First-principles data

ordered Ge₀.₂₅Si₀.₇₅ (Pmn2₁) | PBE0@PBE | calculated smallest direct gap: 1.575 eV
fcc Co | DFT-PBE | density of states within about 0.2 eV of the Fermi level: 1.126 states/eV per atom | mean Fermi velocity: 3.798 10⁵ m/s | spin polarisation near the Fermi level: -73.50 % | largest spin moment on one atom: 1.669 μB | shear modulus (Hill average): 99.52 GPa | Young's modulus (Hill average): 260.0 GPa; vs lab value: Young's modulus 199.7 GPa (β (fcc), 298 K); Co (cubic close-packed (fcc), nanocrystalline, Fm-3m): ordered moment 1.8 μB (film, 21.6 nm, for Co, 300 K, SQUID magnetometry); Co (ε, hcp, P63/mmc): shear modulus 77.3 GPa
Mo₂GeO₂, two-dimensional crystal | AM05 | density of states within about 0.2 eV of the Fermi level: 1.026 states/eV per atom
magnesium zinc oxide MgZn₅O₆ (P4̄m2), [100] axis strained uniaxially by +0.75% | rigid-ion Morse (force field) | volume: 11.7 Å³/atom
SiC (Cm), [010] axis strained uniaxially by -0.8% | Tersoff (force field) (remark: doubtful: it relaxed to a cell whose proportions differ from the given one's by over 8%) | volume: 11.2 Å³/atom; vs lab value: unstrained SiC (R3m): volume 10.35 Å³/atom (diffraction)
fcc Pd, under biaxial strain of +1% in the (001) plane | PET-OMAD-S (machine-learned potential) | volume: 14.6 Å³/atom; vs lab value: unstrained Pd (Fm-3m): volume 14.71 Å³/atom (diffraction)
half-Heusler HfPtGe (F-43m) | DFT-PBEsol | bulk modulus: 165 GPa
barium zirconium titanium oxide Ba₃ZrTi₂O₉ (P4/mmm), shear strain of +3% between the [110] and [001] directions | DFT (r2SCAN) | mean electron mass: 0.71 m_e
NiCu₃ intermetallic (R3̄m), under biaxial strain of +1% in the (0001) plane | CHGNet 0.3.0 (machine-learned potential) | volume: 11.6 Å³/atom
cadmium tin oxide CdSnO₃ (R32), at the lattice parameters of ZnSnO₃ | DFT (r2SCAN) | mean electron mass: 0.24 m_e
ordered Sc₀.₅In₀.₅N (R3̄m) | DFT (LDA) | mean electronic relative permittivity: 9.418
TaNb₂PO₁₀ (P4̄) | DFT-PBEsol | density: 5.249 g/cm³ | mean distance to the nearest neighbour: 1.721 Å | lattice constant a: 6.599 Å | lattice constant c: 4.052 Å | mean distance from the P site to its 4 nearest neighbours: 1.564 Å
lithium scandium niobium nitride Li₄ScNbN₄ (P2/m) | HSE03 | calculated band gap: 1.63 eV
ordered MoS₁.₅Se₀.₅ (P3m1) | rVV10 | hole mass (harmonic mean over directions): 0.841 m_e
calcium manganese selenide CaMn₂Se₃ (P3̄m1) | DFT-PBEsol (remark: not the ground state) | volume: 20.9 Å³/atom
NaTl-type LiZn (Fd3̄m) | DFT-PBE (remark: without LO-TO splitting) | top optical phonon: 394 cm-1